First-principles data

When Mg4Fe7Ge6 (Im-3m, No. 229) is calculated with PBE, the formation energy is -0.09 eV per atom.

When La2ICl2 (C2/m, No. 12) (gap: HSE06, wavelength: 589, thickness: 500) is calculated with an independent-particle absorption spectrum (r2SCAN+rVV10, shifted to HSE06's gap), the calculated height of the onset of absorption above the band gap is 0.08 eV, the spread of the onset of absorption between polarisations is 0.07 eV, the absorption coefficient at 589 nm is 27.70 per μm, the limiting solar efficiency of a film 500 nm thick is 23.5 %, the refractive index at 589 nm is 2.22 and the birefringence at 589 nm is 0.916.

We ran r2SCAN on Y5Rh9Al2B2 (R-3m) and found that its formation energy is -0.92 eV per atom.

When NaCuF6 (R-3, No. 148) is calculated with r2SCAN, the calculated least direct gap is 1.27 eV.

When TiCoRuGe (F-43m, No. 216) is calculated with r2SCAN, the density is 8.85 g/cm³, the energy above competing phases is 86 meV/atom, the cohesive energy is 5.44 eV/atom and the states at Fermi level is 0.34 per eV per atom.

We ran r2SCAN on CeTl3 (Pm-3m) and found that its net magnetic moment is 0.28 μB per atom.

Measurements on Tl2GeS3 (P-1) find a band gap of 2.3 eV. We ran an optimally tuned hybrid with spin-orbit coupling on Tl2GeS3 (P-1, No. 2) and found that its calculated band gap is 2.37 eV.

When Cu2MgSiTe4 (I-42m) is calculated with HSEsol, the calculated least direct gap is 1.70 eV, the density is 5.27 g/cm³ and the energy above competing phases is -2 meV/atom.

When K2EuSnI6 (C2, No. 5) is calculated with r2SCAN, the density is 3.87 g/cm³, the energy above competing phases is 21 meV/atom and the cohesive energy is 2.86 eV/atom.

We ran r2SCAN on Li3Ti4O9 (C2/m, No. 12) and found that its density is 3.75 g/cm³, its energy above competing phases is 19 meV/atom, its cohesive energy is 6.09 eV/atom and its states at Fermi level is 0.17 per eV per atom.

When VCoAs (Pnma, No. 62) is calculated with PBE, the formation energy is -0.42 eV per atom.

In experiments on BPO4 (P3121), the volume is 9.48 Å³/atom (diffraction). We ran r2SCAN on berlinite-type BPO4 and found that its volume is 9.6 Å³ per atom.

When InSiSe3 (P21/c) is calculated with r2SCAN+rVV10, the formation energy is -0.56 eV per atom.

We ran PBE on SrSeO3 (Pnma, No. 62) and found that its calculated least direct gap is 4.34 eV.

When Mg2NCl (R-3m) is calculated with PBE, the density is 2.84 g/cm³, the energy above competing phases is 21 meV/atom and the cohesive energy is 3.58 eV/atom.

In the lab, Cr2S3 (phase not stated) shows a density of 3.77 g/cm³ (292 K) and a cohesive energy of 4.05 eV per atom (heats of formation). We ran r2SCAN on Cr2S3 (Pbcn, No. 60) and found that its density is 4.00 g/cm³ and its cohesive energy is 4.17 eV/atom.